Formula, Space group, Case, Theory, Remark, Result, experiment
In12Se3S, R-3m, -, r²SCAN, -, "electronic density of states near the Fermi level (within about 0.4 eV) 0.357 states/eV per atom; E_mix (ref. In3Se and In3S, both R-3m) 2.110 meV atom⁻¹", -
Ni3Si4, C2/m, -, GGA-PBEsol, -, mean atomic volume 12 Å3/atom, -
BaGaGeH, P3m1, "(11-20) facet, d_slab = 4.3 Å", GGA-PBEsol, -, surface energy σ 0.8 J/m2, -
InSbS3, C2/m, "sheet, 2 layers", HSE06+D3, -, mean nearest-neighbour distance 2.519 Å; thickness t measured between outermost atomic centres 16.08 Å; mean interlayer distance 9.590 Å, -
W2Mo2S2Te5Se, Cm, -, r²SCAN+D3(BJ), -, mean interatomic distance between molybdenum and its 6 nearest neighbouring atoms 2.633 Å, -
Sc3Pt2Sn3, P31m, "neutral native scandium interstitial (Sc_i), 24-atom cell, chemical potentials of the pure elements", r²SCAN, -, energy of formation 1.0 eV, -
Cu4SiGe, Imma, -, PET-OMAD-S (machine-learned potential), -, formation energy 0.0 eV per atom, -
Ag5In3, Cmmm, "substitutional aluminum on the indium site (Al_In) (next to 8 Ag and 4 In), substitution level 1/12", HSE, -, electronic density of states near the Fermi level (within about 0.4 eV) 0.269 states/eV per atom, -
Mg6ZrO8, Fm-3m, "Se substituting for O (5-fold site), 1 in 32", r²SCAN+D3(BJ), -, substitution energy E_sub 5.0 eV, -
GaAl3P3As, Pm, "neutral arsenic vacancy (V_As), 32-atom host supercell", revTPSS, doubtful, total spin magnetic moment of the cell 0.446 Bohr magnetons; maximum local spin moment 0.069 Bohr magnetons, -
In6GaP7, P1, "substitutional selenium on the phosphorus site (Se_P) (site 2 of 4), substitution level 1/14", MACE-MPA-0 (machine-learned potential), -, substitution energy E_sub -0.3 eV, -
Hf2Ge, I4/mcm, "substitutional potassium on the hafnium site (K_Hf), substitution level 1/16", r²SCAN, -, electronic density of states near the Fermi level (within about 0.4 eV) 0.595 states/eV per atom, -
CuSn2GaO4, C2/m, -, HSE, -, computed lowest direct bandgap 2.390 eV, -
Hf7TiZn2Ge2C4, Aem2, long dopant–dopant distance, r²SCAN, -, closest separation of the Ti atom pair 5.732 Å, -
Mg2Pd, I4/mcm, "(100) surface, 12.6 Å film", r²SCAN+SOC, doubtful, electronic density of states near the Fermi level (within about 0.2 eV) 0.443 states/eV per atom, -
CaGe2P2, R-3m, "free-standing 2D crystal, 1L nanosheet", PET-OMat-S (machine-learned potential), doubtful: it includes the strain energy of another functional's geometry, formation energy -0.4 eV per atom, -
CdHg4SeTe4, Imm2, "(010) facet, d_slab = 6.8 Å", TM, -, computed lowest direct bandgap 0.646 eV, -
La4BBrCl4, C2/m, "(010) facet, d_slab = 8.2 Å", HSE, -, workfunction 2.1 eV, -
TaIr2Cu, I4/mmm, -, r²SCAN, -, lattice constant a 4.011 Å; lattice parameter c 7.185 Å, -
Sn3Ge3Se4Te2, Cm, "substitutional iodine on the tellurium site (I_Te) (next to 4 Ge and 2 Sn), substitution level 1/6", GGA-PBEsol, doubtful, substitution energy E_sub 0.2 eV, -
bcc Fe, -, "substitutional silicon (Si_Fe), substitution level 1/32", r²SCAN+rVV10, -, electronic density of states near the Fermi level (within about 0.4 eV) 0.699 states/eV per atom; spin polarization around the Fermi energy -50.55 %; total spin magnetic moment of the cell 79.77 Bohr magnetons; maximum local spin moment 2.780 Bohr magnetons, -
BaSr2Cu, -, "(11-20)-oriented slab, thickness: approx. 9 Å, indexing: ordered cell, substitution: Eu for outermost Ba", HSE, -, magnetic moment per atom 1.1 μB/atom, -
ordered GaTe0.5Se0.5, P63mc, "free-standing 2D crystal, 1L nanosheet", GW (G0W0@r²SCAN), -, computed energy gap 2.8 eV, "GaTe0.5Se0.5 (alloy, monoclinic, C2/m): band gap = 1.8 eV (nanostructure, photoluminescence)"
CrSi4P4, P1, "neutral phosphorus vacancy (V_P) (site 3 of 4), 36-atom host supercell", PBEsol+DMFT, -, highest long-lived on-site d-electron moment in the paramagnetic (PM) phase 2.997 Bohr magnetons; largest instantaneous d-shell magnetic moment 3.288 Bohr magnetons, -
Pd6Ni2AgSn3, C2/m, -, GGA-PBEsol, -, mean interatomic distance between nickel and its 12 nearest neighbouring atoms 2.771 Å; mean interatomic distance between silver and its 12 nearest neighbouring atoms 2.807 Å, -
ordered AlAs0.5Sb0.5, Pm, "neutral aluminum vacancy (V_Al) (site 3 of 6), 24-atom cell, chemical potentials of the pure elements", mBEEF, doubtful, energy of formation 3.1 eV, -
Pd2ZnIn2, -, "(100)-oriented slab, thickness ≈ 10 Å, indices referred to the ordered cell", HISS+SOC, -, workfunction 4.5 eV, -
LaSnSe, I4/mmm, "(100) facet, d_slab = 6.3 Å", HSE, -, workfunction 3.9 eV, -
SrZnOTe, Cmc21, "(100) facet, d_slab = 4.2 Å", r²SCAN+rVV10, -, E_vac − E_VBM 5.3 eV, -
Ta3Pd2, I4/mmm, -, HSE, -, bulk modulus 212 GPa, -
Zr2HfTaC2N2, C2/m, -, HSE, doubtful: it includes the strain energy of another functional's geometry, formation energy -1.3 eV per atom, -
Ba2Ta15O32, R-3, -, GGA-PBEsol, -, mean atomic volume 13 Å3/atom, volume = 12.61 Å³/atom (diffraction)